PET-OMat-S (machine-learned potential) run on TiNiP (P-6m2, No. 187) finished: cell volume per atom = 13 Å³/atom
LDA+U run on zinc-blende ZnS (F-43m, No. 216), +1% biaxial strain in the (110) plane finished: cell volume per atom = 18 Å³/atom; vs lab value: unstrained ZnS (F-43m): volume 19.09 Å³/atom (diffraction)
r²SCAN run on Be2SnPbP4 (I-4, No. 82) finished: cell volume per atom = 20 Å³/atom
r²SCAN run on In5AlN6 (P3m1, No. 156) finished: cell volume per atom = 15 Å³/atom
PBEsol run on NiAu2Cu (Pmmm, No. 47) (remark: doubtful: it relaxed to a cell whose proportions differ from the given one's by over 8%) finished: cell volume per atom = 14 Å³/atom
PET-OMAD-S (machine-learned potential) run on CaZnO2 (Pnma) finished: cell volume per atom = 12 Å³/atom
MACE-MPA-0 (machine-learned potential) run on Sr2Ca2SbBiO (I4mm, No. 107), -2% uniaxial strain along [001] finished: cell volume per atom = 29 Å³/atom
WC run on RhIn2 (I4/mcm, No. 140) finished: cell volume per atom = 20 Å³/atom
HSE06 run on SiO2 (R32, No. 155), at 5 GPa finished: cell volume per atom = 15 Å³/atom; vs lab value: SiO2 (P3121) at ambient pressure: volume 12.62 Å³/atom (diffraction)
PET-MAD-S 1.6+D3(BJ) (machine-learned potential) run on ordered In0.5Al0.5Sb (P-4m2, No. 115), -0.8% biaxial strain in the (001) plane finished: cell volume per atom = 31 Å³/atom
PBEsol run on Ba2CaTa2O8 (R-3m, No. 166) finished: cell volume per atom = 16 Å³/atom
PBEsol run on Ba2BiTaO6 (C2/m, No. 12), +2% biaxial strain in the (100) plane finished: cell volume per atom = 16 Å³/atom
r²SCAN run on ordered In0.125Ga0.875As (R3m, No. 160) finished: cell volume per atom = 23 Å³/atom
PBEsol+SOC run on TiSe (P-6m2) finished: cell volume per atom = 17 Å³/atom; vs lab value: TiSe (P63/mmc): volume 17.06 Å³/atom (diffraction)
HSE06 run on Mo4CuAl3 (P3m1, No. 156) finished: cell volume per atom = 15 Å³/atom
r²SCAN run on Hf2Zr2Al3 (P6/mmm, No. 191) finished: cell volume per atom = 19 Å³/atom